DFT results

## tetragonal RuWO₅ in I4mm, No. 107
SevenNet-0 (machine-learned potential) results
lowest optical phonon at the zone centre (negative if imaginary): -94.40 cm⁻¹

## tetragonal MnZn₃ in P4/mmm, No. 123
PBE results
density of states within about 0.4 eV of the Fermi level: 0.417 states/eV per atom
largest spin moment on one atom: 2.688 μB
experiment: MnZn3 (α): ordered moment = 2.5 μB (for Mn, neutron diffraction)

## monoclinic Li₂H₂OS in Pm, No. 6
PBE results
lattice constant a: 3.521 Å
lattice constant b: 3.664 Å
lattice constant c: 5.340 Å
density: 1.550 g/cm³
mean distance to the nearest neighbour: 1.421 Å
β of the conventional cell: 96.19 °

## trigonal ordered Sc₀.₅Al₀.₅N in P3m1, No. 156
PBEsol results
calculated band gap: 3.26 eV

## monoclinic SnGe₂O₆ in C2/c, No. 15, (001) biaxial strain, ε = +1%
PET-MAD-S 1.6 (machine-learned potential) results
lowest optical phonon at the zone centre (negative if imaginary): 79.45 cm⁻¹

## YInAlN3 in P3m1, -1% biaxial strain in the (0001) plane
PBEsol results
electron effective mass: 0.43 electron masses

## Li2TiF6 in P42/mnm, -4.5% biaxial strain in the (001) plane
PBEsol results
mean in-plane stress, positive in tension: -6.354 GPa

## monoclinic InGaAlN₃ in Cm, No. 8, (001) biaxial strain, ε = -0.5%
PBE0@PBE results
calculated band gap: 3.13 eV

## tetragonal CuO in P4₂/mmc, No. 131, (001) biaxial strain, ε = -1.5%
PBE+D3(BJ) results
density of states within about 0.2 eV of the Fermi level: 0.554 states/eV per atom
mean Fermi velocity: 2.996 10⁵ m/s

## lonsdaleite-type Sn, (112̄0)-plane biaxial strain: -3%, cell clamped out of plane
PBEsol results
lowest optical phonon at the zone centre (negative if imaginary): 15.14 cm⁻¹

## hexagonal Ag₂V₃S₆Te in P6̄2m, No. 189, -2.4% axial strain in the [11̄00] direction
PET-OMat-S (machine-learned potential) results
volume: 17.7 Å³ per atom
experiment: unstrained Ag2V3S6Te (P-62m): volume = 17.74 Å³/atom (293 K, diffraction)

## hexagonal NbSnS₄ in P6̄m2, No. 187
LDA results
density of states within about 0.2 eV of the Fermi level: 0.520 states/eV per atom